Simulation summary

r2SCAN meta-GGA predicts that rutile TiO₂ (-1.5% biaxial strain parallel to (001)) has a calculated smallest direct gap of 2.228 eV. As measured, unstrained TiO2 (rutile, P42/mnm) has a smallest direct gap of 3.2 eV.

DFT (PBE) gives 2H delafossite CuGaO₂ (-1.5% biaxial strain parallel to (0001)) a calculated smallest direct gap of 1.521 eV. Experimentally, unstrained CuGaO2 (Pna21) has a band gap of 1.47 eV (powder, diffuse reflectance absorption edge).

LAK gives Ba₂TiSnO₆ (P4/mmm, no. 123) a calculated smallest direct gap of 2.755 eV.

DFT (PBEsol) gives K2InGaSe4 (I-42m) a calculated smallest direct gap of 1.982 eV.

HSE06@PBE predicts that InGa₇Se₈ (P3m1, no. 156) ([11̄00], [0001] shear strain component = +2.4%) has a calculated smallest direct gap of 1.515 eV.

DFT (PBE) gives YOI (P4/nmm) a calculated smallest direct gap of 3.648 eV.

DFT (PBEsol) gives HfZr₃O₈ (I4̄2m, no. 121) (-2% strain applied along the [110] axis) a calculated smallest direct gap of 4.178 eV.

GW (G₀W₀@PBE) predicts that zincblende ZnS has a calculated smallest direct gap of 3.129 eV. As measured, it has a band gap of 3.54 eV (zincblende, 300 K, direct).

DFT-LDA predicts that bridgmanite (MgSiO₃) (+1.5% [100] uniaxial strain, lateral dimensions fixed) has a calculated smallest direct gap of 5.673 eV. When unstrained MgSiO3 (enstatite, Pbca) is measured, the band gap is 8.8 eV (300 K, normal-incidence specular reflectance).

GW (G₀W₀@PBEsol) predicts that GaP (R-3m) has a calculated smallest direct gap of 1.734 eV. In the lab, GaP (zincblende, F-43m) shows a smallest direct gap of 2.8 eV (Γ15v to Γ1c).

GLLB-SC predicts that Ga₄Se₃Te₃ (C2, no. 5) (at the lattice parameters of Sb₄Se₃Te₃) has a calculated smallest direct gap of 0.940 eV.

DFT (PBEsol) predicts that HfSi5N8 (Pm) has a calculated smallest direct gap of 3.003 eV.